Crystal; Space group; Case; Theory; Result; experiment
strontium bismuth copper oxide Sr2BiCuO6; C2/m; -; r²SCAN+SOC; "spin-splitting energy ΔE (VB) 0.00 meV; spin-splitting parameter α of the valence band 0.00 eV Å; spin splitting of the conduction band 0.00 meV; conduction-band spin-splitting coefficient α 0.00 eV Å"; -
rubidium lanthanum plutonium oxide Rb2La2PuO6; C2/m; -; DFT-r2SCAN; "electron effective mass me* along the a direction 2.7 m_e; electron effective mass along b 4.6 m_e"; -
K2AlF5·H2O; Cmcm; -; DFT-r2SCAN; "rigidity modulus 11.9 GPa; tensile modulus 31.2 GPa; Poisson's ratio 0.31; volumetric mass density 2.68 g cm⁻³; bulk modulus of elasticity 20.9 GPa; elastic anisotropy index Aᵁ 5.2"; -
Y2Zn3Sn3; Pmmm; 119Sn Mössbauer spectrum; DFT-r2SCAN; ⟨δ⟩ relative to CaSnO3 or SnO2 2.17 mm/s; -
Fr2CdBr2Cl2; I4/mmm; -; r²SCAN+rVV10; "electron density-of-states effective mass 0.45 m_e; effective density of states in the conduction band at 300 K 7.5e+18 cm⁻³; splitting between the lowest and second-lowest conduction bands 2.07 eV; effective mass of holes 3.7 m_e; effective hole mass for density of states calculations 5.8 m_e; effective density of states in the valence band at 300 K 3.5e+20 cm⁻³"; -
Cu(SCN)2; P-1; -; DFT-HSE06; theoretical band gap 2.27 eV; optical gap 1.3 eV (give or take 0.1, at an unstated temperature, by diffuse reflectance, on a powder)
Sr2LaCu2GaO7; Ima2; -; DFT-r2SCAN; "elastic tensor component C44 62.1 GPa; elastic tensor component C55 51.2 GPa; elastic tensor component C66 56.4 GPa"; -
Mg-Rh-Cd compound Mg3Rh2Cd3; P-62m; -; DFT-r2SCAN; "R(450 nm) 53 %; R(550 nm) 61 %; R(633 nm) 65 %; R(650 nm) 65 %"; -
cesium chromium uranium oxide CsCrUO6; P21/c; -; DFT-HSE06; "maximum absolute local magnetic moment on Cr (atomic-sphere integration) 0.82 μ_B; maximum absolute local magnetic moment on O (atomic-sphere integration) 0.12 μ_B"; -
Co-Ir compound CoIr; P2/m; -; DFT-r2SCAN; bandgap calculated with spin–orbit coupling (SOC) 0.00 eV; -
cobalt manganese chromium oxide CoMnCrO4; Imma; -; r²SCAN+U; "mean Bader basin volume V_Bader of Co 7.5 Å^3; mean Bader basin volume V_Bader of Mn 11.5 Å^3; mean Bader basin volume V_Bader of Cr 7.7 Å^3; mean Bader basin volume V_Bader of O 11.4 Å^3"; -
KCuPaS4; P21/m; -; DFT-r2SCAN; "R(450 nm) 27 %; R(550 nm) 39 %; R(633 nm) 37 %; R(650 nm) 36 %"; -
C14H18Fe; P-1; -; r²SCAN+rVV10 shifted to the HSE06 gap; "theoretical absorption edge offset above Eg 0.37 eV; direct absorption onset at α = 10 μm⁻¹ 3.49 eV; α at 589 nm (direct transitions only) 0.00 per μm; maximum theoretical PV efficiency for a 0.5-micrometer-thick absorber (direct absorption only) 2.1 %"; -
Ni-Ir-Pt compound Ni7IrPt4; P-3m1; -; DFT-r2SCAN; "nearest-neighbour spacing d(Ni–Ni) 2.43 Å; NN Ni–Ir separation 2.57 Å; NN Ni–Pt separation 2.63 Å"; -
technetium aluminum germanide TcAlGe; I4mm; -; DFT-r2SCAN; "rigidity modulus 150 GPa; tensile modulus 356 GPa; Poisson's ratio 0.19; volumetric mass density 7.75 g cm⁻³; bulk modulus of elasticity 189 GPa; elastic anisotropy index Aᵁ 0.11"; -
lanthanum nickel rhenium oxide La5NiRe3O16; P-1; -; r²SCAN+U shifted to the HSE06 gap; "refractive index extrapolated to infinite wavelength 2.41; high-frequency dielectric constant ε∞ 5.79; refractive index n (λ = 589 nm) 2.63; static electronic birefringence 0.247; birefringence Δn at 589 nm 0.920; direct absorption onset at α = 1 μm⁻¹ 1.61 eV"; -